First-principles data

| compound | symmetry | system | method | volume per atom [Å³ per atom] | experiment |
|---|---|---|---|---|---|
| LiSbS2 | Pmmm | at p = 2 GPa | GGA-PBEsol | 21.0 | - |
| copper indium oxide | R3m | at p = 1.5 GPa | LDA | 12.9 | CuInO2 (R-3m) at ambient pressure: volume 13.60 Å³/atom (diffraction) |